Q: What does SevenNet-l3i5 (machine-learned potential) give for trigonal SrMg2Bi2 (P-3m1, no. 164)?
A: The shear modulus (Hill average) is 11.54 GPa, the Young's modulus (Hill average) is 30.94 GPa, the elastic constant C11 is 47.79 GPa, the elastic constant C12 is 26.42 GPa, the elastic constant C13 is 24.75 GPa and the elastic constant C33 is 45.11 GPa.

Task: estimate the PW91 result for GeSi3C4 (Cm).
Answer: hole mass (harmonic mean over directions) 0.643 m_e

Q: What does DFT-PBE give for spinel ZnCr2S4 (Fd-3m) (-0.8% biaxial strain in the (001) plane)?
A: The magnetic moment is 0.86 μB/atom.
When unstrained ZnCr2S4 (Fd-3m) is measured, the saturation moment per atom is 0.8571 μB (single crystal, in a saturating field, 1.5 K, pulsed-field magnetisation).

Task: estimate the DFT-PBE result for rhombohedral In2AsSb (R3m, no. 160) (+2% uniaxial strain along [1-100]).
Answer: energy relative to the unstrained cell 2.003 meV/atom and uniaxial stress, positive in tension 1.046 GPa

Task: estimate the DFT-PBE result for monoclinic MnVO2S2 (Pm, no. 6) (at 12 GPa).
Answer: density of states within about 0.2 eV of the Fermi level 0.576 states/eV per atom, spin polarisation near the Fermi level -40.92 % and largest spin moment on one atom 1.928 μB

Q: What does DFT-PBE give for tetragonal Pt5AlP (P4/mmm, no. 123)?
A: The formation energy is -0.62 eV/atom.

Q: What does DFT (LDA) give for hexagonal MoPb2 (P6422, no. 181)?
A: The volume is 21.4 Å³/atom.

Q: What does LAK give for monoclinic Al2B3N3P2 (Cm, no. 8) (at 15 GPa)?
A: The theoretical smallest direct gap is 1.990 eV.

Task: estimate the DFT-PBE result for Bi2RuAlO6 (P4/mmm).
Answer: density of states within about 0.2 eV of the Fermi level 0.319 states/eV per atom and spin polarisation near the Fermi level -16.48 %

Q: What does HSE06@PBE give for GaB5N4P2 (Amm2)?
A: The theoretical band gap is 1.17 eV.

Task: estimate the DFT-PBE result for cubic Cs2YAgF6 (Fm-3m, no. 225).
Answer: static dielectric constant 13.6

Task: estimate the Stillinger-Weber (force field) result for trigonal CdHgZn2S4 (P3m1, no. 156).
Answer: volume 22.2 Å³/atom